Calculated properties

Li2BeSiSe4 (I-4)
functional: DFT-r2SCAN
formation energy from the elements: -1.0 eV atom⁻¹

anti-Th3P4-type La4Sb3
functional: r2SCAN+rVV10
formation energy from the elements: -1.3 eV atom⁻¹
lab value: formation enthalpy -832.1 kJ/mol (300 K, direct-reaction isoperibol calorimetry)

Cs2NbBr6 (Fm-3m)
functional: r2SCAN+rVV10
formation energy from the elements: -1.6 eV atom⁻¹

Cu2CoF6 (P-1)
functional: r2SCAN+U
formation energy from the elements: -2.0 eV atom⁻¹

YFeIr (Imma)
functional: DFT-r2SCAN
formation energy from the elements: -0.6 eV atom⁻¹

CeNCl (P4/nmm)
functional: DFT-r2SCAN
formation energy from the elements: -2.2 eV atom⁻¹

Rb2TcBr2Cl4 (I4/mmm)
functional: r2SCAN+rVV10
formation energy from the elements: -1.6 eV atom⁻¹

LaPt3Ge (Cmcm)
functional: DFT-r2SCAN
formation energy from the elements: -1.0 eV atom⁻¹

PbMnNpO5 (P-1)
functional: r2SCAN+U
formation energy from the elements: -2.3 eV atom⁻¹

C16H16BrNO5 (P2_1)
functional: r2SCAN+rVV10
formation energy from the elements: -0.2 eV atom⁻¹

LiCmSe2 (I4_1/amd)
functional: DFT-r2SCAN
formation energy from the elements: -1.8 eV atom⁻¹

Mg2Rh12As7 (P-6)
functional: DFT-r2SCAN
formation energy from the elements: -0.5 eV atom⁻¹

Sc10In3Sb3 (P-62m)
functional: DFT-r2SCAN
formation energy from the elements: -0.7 eV atom⁻¹

BaMnUO6 (P312)
functional: r2SCAN+U
formation energy from the elements: -2.8 eV atom⁻¹

SrPdSi3 (I4mm)
functional: DFT-r2SCAN
formation energy from the elements: -0.5 eV atom⁻¹

TlPdH2Cl8 (P-1)
functional: r2SCAN+rVV10
formation energy from the elements: -0.7 eV atom⁻¹